- α-NbO2: DSH calculated band gap 1.5 eV [observed: band gap 0.88 eV]
- Mg2NaAlTe4 (I-42m): PBEsol calculated band gap 2.2 eV
- Rb4HfS4 (I-42m), at 2 GPa: HSE06 calculated band gap 3.6 eV
- PdZrHfS6 (P1, No. 1), ε_biax = +1% in the (010) plane: HSE06+D3 calculated band gap 1.5 eV
- hematite (Fe2O3): HSE06 calculated band gap 2.3 eV [observed: band gap 2.0 eV (hematite (corundum type), literature experiment)]
- W3VS7Te (P3m1, No. 156): HSE06+D3(BJ) calculated band gap 0.0 eV
- C10H10FeN4O10 (P-1, No. 2), P = 3 GPa: B3LYP calculated band gap 2.5 eV
- MoNiH6 (R-3m, No. 166): HSE06 calculated band gap 0.0 eV
- Pb2Ti2O5 (P4/mmm): HSE12s calculated band gap 0.0 eV
- WNbNaO6 (P-421m, No. 113), +1% (001) biaxial strain, out-of-plane dimension fixed: evGW0@r2SCAN calculated band gap 4.1 eV
- Ti2ZrSr3O9 (P-3m1, No. 164): HSE06 calculated band gap 3.7 eV
- Pb2AlNbO6 (Fm-3m), +1.2% uniaxial strain along [110]: optB88-vdW calculated band gap 2.6 eV
- GaIn2Sc2N5 (R3m, No. 160): DD-r2SCANH calculated band gap 2.1 eV
- Al3B2Sb5 (I-4m2, No. 119), ε_biax = -1.5% in the (001) plane: sX-LDA calculated band gap 0.5 eV
- Ba4GeBr10 (I4/m, No. 87): PBE0 calculated band gap 4.7 eV
- PtSe2O8 (C2/m, No. 12), same cell size and shape as PtS2O8: RS-DDH calculated band gap 4.1 eV
- CuCNS (P63mc), -2.4% uniaxial strain along [1-100]: r2SCAN0 calculated band gap 3.9 eV [observed: unstrained CuCNS (P63mc): band gap 3.6 eV]
- BaSeP2O8 (C2/m, No. 12): HSE06 calculated band gap 4.4 eV
- β′-RuTa, P = 12 GPa: BLYP calculated band gap 0.0 eV
- PdS6Br2 (P-1, No. 2): HSE06 calculated band gap 2.0 eV
- K2Ag2CuPdS4 (Cm), on the lattice of K2Na2CuPdS4: r2SCAN+D3(BJ) calculated band gap 0.0 eV
- C3H3N3S3 (P-1, No. 2), P = 2 GPa: LDA calculated band gap 1.6 eV
- C8H5IN4 (P-1, No. 2), P = 3 GPa: DD-RSH-CAM calculated band gap 4.5 eV
- Mo5Ta2 (R-3m, No. 166), ε_biax = -2% in the (10-10) plane: PBEsol calculated band gap 0.0 eV